Benchmark for Pb2Hg3CrO8 (P21/c)

Volume: measured: 16.86 Å³/atom (293 K, diffraction) | calculated: r²SCAN+rVV10 16.19 Å³/atom